Simulation summary

At the MS0 level, trigonal Rb2LiCrI6 (space group P-3m1, #164) shows a net magnetic moment of 0.3 μB/atom.

According to DFT-r2SCAN, monoclinic CaV3O8 (space group C2/m, #12) has a theoretical band gap of 0.0 eV.

According to MACE-MPA-0 (machine-learned potential), orthorhombic Al4CO4 (aluminum tetraoxycarbide) (space group Cmc2_1, #36) has a volume of 13 Å³/atom. As measured, it has a volume of 12.46 Å³/atom (diffraction).

According to DFT-r2SCAN, hexagonal Pd2Co3In3 (space group P-62m, #189) (cell parameters taken from Pd2Au3In3) (remark: doubtful) has a density of states within about 0.2 eV of the Fermi level of 0.538 states/eV per atom.

According to HSE06+D3(BJ), C4F12O5Sb2 (space group C2/c) (at 2 GPa) has a lowest optical phonon at the zone centre (negative if imaginary) of 35.07 cm⁻¹.

At the DFT-PBEsol level, CdHg2ZnTe4 (space group I-4) (+0.8% biaxial strain in the (001) plane) shows an energy relative to the unstrained cell of 0.478 meV/atom and a mean in-plane stress, positive in tension of 0.334 GPa.

According to DFT-HSE06, tetragonal MnRu4Pb3 (space group I4/mmm, #139) has a theoretical band gap of 0.0 eV.

At the PET-MAD-S 1.6 (machine-learned potential) level, BiInO3 (space group Pna21) (+1.5% biaxial strain in the (100) plane) shows an energy relative to the unstrained cell of 2.521 meV/atom and a mean in-plane stress, positive in tension of 1.860 GPa.

According to AM05, Mn3FeZn2Al2 (space group Fmmm) has a density of states within about 0.2 eV of the Fermi level of 0.598 states/eV per atom, a spin polarisation near the Fermi level of -39.92 % and a largest spin moment on one atom of 2.537 μB.

According to LAK, CrB-type VB (space group Cmcm) (-2.25% uniaxial strain along [100]) has a theoretical band gap of 0.0 eV. Experimentally, unstrained VB (Cmcm) has a band gap of 0 eV (metallic, no gap).

According to BEEF-vdW, Pt4Ni5 (space group I4/mmm) (+0.8% biaxial strain in the (001) plane) has a net magnetic moment of 0.5 μB/atom.

At the MACE-MPA-0 (machine-learned potential) level, ScTaNi4Ga2 (space group P-6m2) shows an elastic constant C44 of 59.42 GPa, a Poisson's ratio (Hill average) of 0.305, a longitudinal speed of sound in a polycrystal of 5.245 km/s, a transverse speed of sound in a polycrystal of 2.779 km/s and an elastic Debye temperature of 382.8 K.